Computed values

[r²SCAN] hexagonal C3InTa4 (space group P63/mmc): electronic density of states near the Fermi level (within about 0.4 eV) = 0.273 states/eV per atom
[HSE] ZnAl2O4 spinel (space group Fd-3m), Se substituting for Zn, 12.5% Se: lattice parameter a = 8.131 Å, mean dopant–neighbour distance over the 4 closest atoms = 2.142 Å, ΔV_atom/V_atom = 1.862 %
[r²SCAN] cubic Cu3LiMnSe4 (space group P-43m): electronic density of states near the Fermi level (within about 0.4 eV) = 0.496 states/eV per atom, spin polarisation of the electronic states near the Fermi level = 60.33 %, maximum local spin moment = 3.758 μ_B
[vdW-DF-C09] monoclinic Ag3CoCu2 (space group C2/m) (remark: doubtful: it includes the strain energy of another functional's geometry): formation energy from the elements = 0.24 eV per atom
[PBEsol+D3(BJ)] monoclinic MgS2Te2Zn3 (space group Pm): average electron effective mass = 0.13 m_e
[GGA-PBEsol] tetragonal GeO4Ti(100) slab (space group I-4m2), 3.7 Å film: ionization potential = 8.17 eV
[N12] orthorhombic MgO6W2 (space group Pmn21), S-for-O substitution (SO) (site 1 of 4), 1 in 24 (remark: doubtful: it includes the strain energy of another functional's geometry): energy of substitution = 3.57 eV
[r²SCAN] orthorhombic Li2O6RuSn(100) slab (space group Pnn2), 9.8 Å film: electron affinity = 6.02 eV
[r2SCAN+SOC] hexagonal Ca6NiSb2 (space group P-62m): electronic density of states near the Fermi level (within about 0.4 eV) = 0.555 states/eV per atom
[SG4] tetragonal ordered Zr0.875Ti0.125N (space group P4/mmm), neutral B interstitial defect (B_i), 32-atom cell, from the pure elements (remark: doubtful: it includes the strain energy of another functional's geometry): formation energy = 3.00 eV
[r²SCAN] monoclinic Ni5O8 (space group C2/m) (remark: not the ground state): magnetic moment per atom = 0.31 Bohr magnetons per atom
[PET-OMAD-S (machine-learned potential)] tetragonal MoTa3W4(110) slab (space group P4/mmm), 4.5 Å film: E_surf = 3.08 J/m2
[HISS] Ca5Sn2Sb (space group Fmmm), Pb substituting for Sn, 1 in 8: electronic density of states near the Fermi level (within about 0.4 eV) = 0.239 states/eV per atom
[r²SCAN] monoclinic As2Se3 (space group C2/m), Ru-for-As substitution (RuAs) (6-fold site), 1 in 12 (remark: doubtful: the moment doesn't fit the electron count, so bands are partly filled on this k-mesh): total spin magnetic moment of the cell = 0.749 μ_B, maximum local spin moment = 0.398 μ_B
[r²SCAN] rhombohedral Cu2Ge2Ni3 (space group R-3m), neutral C interstitial defect (C_i), 28-atom cell: electronic density of states near the Fermi level (within about 0.4 eV) = 0.413 states/eV per atom
[WC] rhombohedral C2MoTi (space group R-3m): electronic density of states near the Fermi level (within about 0.4 eV) = 0.356 states/eV per atom
[GGA-PBEsol] rhombohedral C3W4(11-20) slab (space group R-3m), 7.5 Å film: calculated electronic band gap = 0.00 eV
[r²SCAN] tetragonal Ir2Sc3Sn (space group P4/mmm): V/N = 18.8 Å³/atom
[GGA-PBEsol] hexagonal C2InMgTi4 (space group P-6m2): electronic density of states near the Fermi level (within about 0.4 eV) = 0.591 states/eV per atom
[HSE] MgY2HfO6 (space group R3), P substituting for O (site 1 of 2), 1 in 24: lattice parameter a = 5.587 Å, c = 14.62 Å, ΔV_atom/V_atom = 3.883 %
[LDA] monoclinic Pt2SSe2Te (space group P21), nanosheet, 4 layers (remark: doubtful): ionization potential = 5.82 eV
[GGA-PBEsol] cubic AgInIrMg (space group F-43m), Pt-for-Ag substitution (PtAg), 1 in 8: electronic density of states near the Fermi level (within about 0.4 eV) = 0.378 states/eV per atom
[r²SCAN] tetragonal CuPdSc2 (space group P4/mmm), neutral antisite Sc on the Cu sublattice (ScCu), 32-atom cell: average outward breathing displacement of the defect's nearest neighbours = 0.129 Å, largest displacement of a host atom = 0.151 Å
[rev-vdW-DF2] Sn2PtSe5S (space group Cm): energy relative to the composition-weighted average of Sn2PtS6 and Sn2PtSe6 in their C2/m forms = 13.77 meV per atom
[HSE] triclinic As2Co2CuO8 (space group P-1), P-for-As substitution (PAs), 1 in 8 (remark: doubtful): calculated largest gap near EF = 2.826 eV
[GGA-PBEsol] rhombohedral As2Ga6InP5 (space group R3m), neutral P monovacancy (VP) (site 1 of 5), 42-atom cell (remark: doubtful): total spin magnetic moment of the cell = 0.300 μ_B, maximum local spin moment = 0.025 μ_B
[SOGGA] L12 Fe3Pt: electronic density of states near the Fermi level (within about 0.4 eV) = 1.215 states/eV per atom, spin polarisation of the electronic states near the Fermi level = -30.05 %, maximum local spin moment = 2.593 μ_B [lab value: ordered moment 2.7 μB (for Fe)]
[GGA-PBEsol] monoclinic AgLiSc4Zn2 (space group C2/m): V/N = 18.8 Å³/atom
[GGA-PBEsol] orthorhombic Pb3S2Se(100) slab (space group Immm), 4.2 Å film: E_surf = 0.27 J/m2
[GGA-PBEsol] triclinic Mg2Pd8Pt3(010) slab (space group P-1), 11.8 Å film: electronic density of states near the Fermi level (within about 0.2 eV) = 1.286 states/eV per atom
[AM05] rhombohedral F6HgRh (space group R-3): maximum local spin moment = 0.625 μ_B
[HSE] PbSb2O6-type MnO6Sb2: maximum local spin moment = 4.531 μ_B [lab value: MnO6Sb2 (P321): ordered moment 4.12 μB (for Mn, 6 K, neutron powder diffraction)]